DFT results

Q: What does DD-PBE0 give for K2Ga2As3 in P2_1/c, no. 14?
A: The calculated minimum direct energy gap is 1.707 eV.

Q: What does HSE06+D3(BJ) give for OsO2F4 in P6_1, no. 169 (+1.5% biaxial strain in the (0001) plane, other dimensions held)?
A: The calculated minimum direct energy gap is 3.868 eV.

Q: What does HSE06+D3(BJ) give for C12H8AgN5O3 in C2 (at 1 GPa)?
A: The calculated minimum direct energy gap is 3.199 eV and the directional harmonic mean hole mass ⟨1/mh*⟩⁻¹ is 4.041 mₑ.

Task: estimate the r²SCAN result for In3Ga2AlP6 in Pm (+4.5% shear strain between [010] and [100]).
Answer: calculated minimum direct energy gap 1.458 eV

Task: estimate the TM result for Zr3TiO8 in P-43m.
Answer: calculated minimum direct energy gap 3.495 eV

Experiment gives N2 (Pa-3) an optical gap of 8.5 eV (film, 6 K, VUV absorption).
Task: estimate the HSE06+D3 result for elemental nitrogen in Cmcm, no. 63 (at 3 GPa).
Answer: calculated minimum direct energy gap 8.929 eV and directional harmonic mean hole mass ⟨1/mh*⟩⁻¹ 3.423 mₑ

Q: What does HSE give for Na3VTe4 in R3m, no. 160 (at 1.5 GPa)?
A: The calculated minimum direct energy gap is 0.774 eV.

Task: estimate the LDA result for C2H5O3Re in P21/c (at 3 GPa).
Answer: calculated minimum direct energy gap 3.431 eV